{"formula": "fluorite-type HgF₂", "case": "pressure: 2.5 GPa", "xc": "DFT-PBEsol", "lowest zone-center optical phonon frequency (negative if imaginary) [cm⁻¹]": 208.0}
{"formula": "BaFe2S4", "sg": "I4/m", "case": "-1.5% uniaxial strain along [001], other dimensions held", "xc": "DFT (LDA)", "remark": "doubtful: the average over energy may be far from the value at the Fermi level itself, and can even change the other way", "density of states within about 0.2 eV of the Fermi energy [states/eV per atom]": 0.599}
{"formula": "Ge1 Hg1 Se1 Te1", "sg": "#123", "xc": "DFT (LDA)", "remark": "without LO-TO splitting", "highest optical phonon frequency at Γ [cm⁻¹]": 141}
{"formula": "Na2 Nb1 O6 Ta1", "sg": "#146", "case": "-1% isotropic strain within the (0001) plane", "xc": "MACE-MPA-0 (machine-learned potential)", "strain energy [meV/atom]": 1.856, "direction-averaged in-plane stress σip (positive for tension) [GPa]": -2.436}
{"formula": "Mg1 O2 Zn1", "sg": "#8", "case": "(010) in-plane biaxial strain of +1%, no out-of-plane cell relaxation", "xc": "DFT-PBEsol", "theoretical smallest direct gap [eV]": 1.688, "measured": "Mg1 O2 Zn1 (alloy, P63mc): band gap = 4.5 eV (film)"}
{"formula": "Cd4 S1 Se2 Te1", "sg": "#6", "xc": "Stillinger-Weber (force field)", "B0 [GPa]": 52}
{"formula": "GaAl3N4", "sg": "Pm", "xc": "DFT-PBE", "mean atomic volume [Å³/atom]": 10.9}
{"formula": "F1 Sb1 Sr2", "sg": "#123", "xc": "DFT-PBEsol", "lowest zone-center optical phonon frequency (negative if imaginary) [cm⁻¹]": 50.19}
{"formula": "Al2 O8 Sn1 Zn3", "sg": "#8", "xc": "DFT-r2SCAN", "calculated density [g/cc]": 5.513, "mean NN distance [angstrom]": 1.922, "lattice parameter a [angstrom]": 17.16, "b-axis lattice constant [angstrom]": 3.188, "lattice constant c [angstrom]": 5.505, "interaxial angle β in the conventional cell [deg]": 96.29}
{"formula": "Ca1 O7 Sr2 Ti2", "sg": "#107", "case": "under +2.25% shear between [001] and [110]", "xc": "DFT-PBE", "remark": "doubtful: the cells may differ in a second way, such as a distortion that only some of them made, so their differences needn't come from the stated change", "electron effective mass [m_0]": 0.65}
{"formula": "Sr2Ca2Fe9O17", "sg": "C2", "xc": "PBE+U", "largest local spin magnetic moment μ_spin [μ_B]": 4.290}
{"formula": "Ni3 Pd1", "sg": "#187", "xc": "EAM (force field)", "mean atomic volume [Å³/atom]": 12.1}
{"formula": "TaAg", "sg": "Cmmm", "xc": "DFT-r2SCAN", "density of states within about 0.2 eV of the Fermi energy [states/eV per atom]": 0.627, "mean carrier speed at the Fermi energy [10⁵ m/s]": 5.989}
{"formula": "Be15 Cr6 Cu8", "sg": "#225", "xc": "DFT-PBE", "magnetization M [μB/atom]": 0.00}
{"formula": "O6 Si2 Zr1", "sg": "#21", "case": "pressure: 8 GPa", "xc": "DFT-PBEsol", "distance from Zr to its farthest first-shell neighbor [angstrom]": 1.924, "volume strain εV [%]": -8.152}
{"formula": "Fe2 O3", "sg": "#167", "case": "ε_[11̄00] = +0.5%, uniaxial", "xc": "DFT-PBE", "magnetization M [μB/atom]": 0.40, "measured": "unstrained Fe2 O3 (α (hematite), R-3c): saturation moment per atom = 0.002 μB (in a saturating field, along perpendicular to [111], weak ferromagnetic moment of canted antiferromagnet)"}
{"formula": "Mo2 S5 Se3 V2", "sg": "#156", "xc": "PBE+D3(BJ)", "magnetization M [μB/atom]": 0.13}
{"formula": "Bi3SbS3Te3", "sg": "R3m", "xc": "SevenNet-0+D3(BJ) (machine-learned potential)", "mean atomic volume [Å³/atom]": 28.4}
{"formula": "Sn2SSe3", "sg": "P3m1", "case": "-2.25% biaxial strain in the (0001) plane, other dimensions held", "xc": "PBE+D3(BJ)", "strain energy [meV/atom]": 11.68, "direction-averaged in-plane stress σip (positive for tension) [GPa]": -3.473}
{"formula": "Ge1 Ni2 Si1", "sg": "#26", "case": "+1% isotropic strain within the (010) plane", "xc": "DFT-PBEsol", "lattice parameter a [angstrom]": 3.455, "b-axis lattice constant [angstrom]": 5.568, "lattice constant c [angstrom]": 5.232, "calculated density [g/cc]": 7.198, "mean NN distance [angstrom]": 2.298, "min. Ge–1NN distance [angstrom]": 2.323}
{"formula": "Ge1 Ni8 Si7", "sg": "#8", "case": "+0.8% isotropic strain within the (001) plane", "xc": "DFT-r2SCAN", "theoretical Eg [eV]": 0.00}
{"formula": "Ge2 O6 Ti1 Zr1", "sg": "#25", "xc": "DFT-HSE06", "theoretical smallest direct gap [eV]": 3.827}
{"formula": "Ag3 Bi1", "sg": "#25", "xc": "rSCAN", "remark": "doubtful: it includes the strain energy of another functional's geometry", "E_form [eV atom⁻¹]": 0.13}
{"formula": "HfSnO4", "sg": "Cmmm", "xc": "PET-OMAD-S (machine-learned potential)", "mean atomic volume [Å³/atom]": 12.3}
{"formula": "Ag1 Nb1 S3", "sg": "#161", "xc": "DFT-PBEsol", "E_form [eV atom⁻¹]": -0.55}
{"formula": "cubic SrNbO₃", "xc": "PET-OMat-S (machine-learned potential)", "mean atomic volume [Å³/atom]": 13.7, "measured": "SrNbO3 (Pnma): volume = 13.07 Å³/atom (diffraction)"}
{"formula": "1T-TiSe₂", "case": "+0.8% isotropic strain within the (0001) plane", "xc": "rev-vdW-DF2", "mean atomic volume [Å³/atom]": 21.6, "measured": "unstrained TiSe2 (P-3m1): volume = 21.80 Å³/atom (diffraction)"}
{"formula": "Hf1 N3 Zr2", "sg": "#12", "case": "C2/m ordering", "xc": "SevenNet-l3i5 (machine-learned potential)", "B0 [GPa]": 246}
{"formula": "wurtzite GaN", "sg": "P63mc", "xc": "DFT-PBE", "mean atomic volume [Å³/atom]": 11.8, "measured": "volume = 11.52 Å³/atom (diffraction)"}
{"formula": "cubic SrHfO₃", "xc": "DFT-PBEsol", "Poisson's ratio (Hill)": 0.250, "longitudinal sound velocity vl (polycrystalline) [km/s]": 6.462, "transverse sound velocity vt of the polycrystalline aggregate [km/s]": 3.731, "Debye characteristic temperature from elastic data [K]": 514.9, "measured": "SrHfO3 (orthorhombic perovskite, Pnma): longitudinal speed of sound = 6118 m/s (ceramic, 298 K, 91% dense, ultrasonic pulse-echo), transverse speed of sound = 3531 m/s (ceramic, 298 K, 91% dense, ultrasonic pulse-echo), Debye temperature = 490 K (ceramic, from elastic constants, 91% dense, ultrasonic pulse-echo)"}
{"formula": "C2 Hf1 N2 Ti3", "sg": "#25", "case": "ε_[010] = +3%, uniaxial", "xc": "DFT-PBEsol", "theoretical Eg [eV]": 0.00}
{"formula": "S2 W1", "case": "nanosheet, in-plane strain: +3%, biaxial", "xc": "MS2", "IP [eV]": 5.68}